With HSE06, we obtain for PbS2Sn (100) (space group Pmmn) (4.1 Å thick layer) an ionization potential of 5.2 eV.
Calculations on Te (010) (space group P212121) (8.5 Å thick layer) with WC yield an ionization potential of 4.6 eV. Measurements on Te (P3121) find an ionisation energy of 4.9 eV (photoemission threshold).
With HSE06, we obtain for F6KOs (11-20) (space group R-3) (3.8 Å thick layer) an ionization potential of 8.9 eV.
With SOGGA, we obtain for a freestanding sheet of F8MgO2V2 an ionization potential of 9.7 eV.
Calculations on the (100) surface of Ga5P2Sb3 (space group Imm2) (8.3 Å film) with sX-LDA yield an ionization potential of 5.3 eV.
With r2SCAN, we obtain for As2PdY2 (11-20) (space group P63mc) (6.4 Å thick layer) an ionization potential of 4.0 eV.
Calculations on a neutral Hf-on-Ti antisite in a sheet of Hf2Se6Ti (36-atom simulation cell) with optB86b-vdW yield an ionization potential of 5.6 eV.
Calculations on a sheet of HPbOI (space group C2/m) (3 layers) with HSE06 yield an ionization potential of 6.2 eV.
Calculations on a freestanding sheet of Mo2SSe2Te (space group C2/m) (1 monolayer) with rVV10 (remark: doubtful) yield an ionization potential of 5.1 eV.
Calculations on a freestanding sheet of CoI3 (space group C2/m) (3-layer) with LDA yield an ionization potential of 5.5 eV.
Calculations on AlAs2B2P (100) (space group Imm2) (7.0 Å thick layer) with r2SCAN yield an ionization potential of 5.6 eV.
With r2SCAN, we obtain for a neutral vacancy on the F sublattice (site 3 of 6) in a sheet of Bi2F12Zn (30-atom simulation cell) (remark: doubtful) an ionization potential of 8.3 eV.
Calculations on Pb4Se5Sr (010) (space group Immm) (12.2 Å thick layer) with HSEsol yield an ionization potential of 4.8 eV.
With EV93, we obtain for AuGaSe2 (101) (space group P42/m) (13.2 Å thick layer) an ionization potential of 5.6 eV.
With WC, we obtain for SSn (100) (space group I4/m) (5.5 Å thick layer) an ionization potential of 4.8 eV. In experiments on SSn (Pnma), the ionisation energy is 4.71 eV (single crystal, (100) face, XPS valence band edge and secondary electron cutoff).
With HSE06, we obtain for F2Fe (110) (space group C2/m) (6.5 Å thick layer) (remark: not the ground state) an ionization potential of 5.5 eV.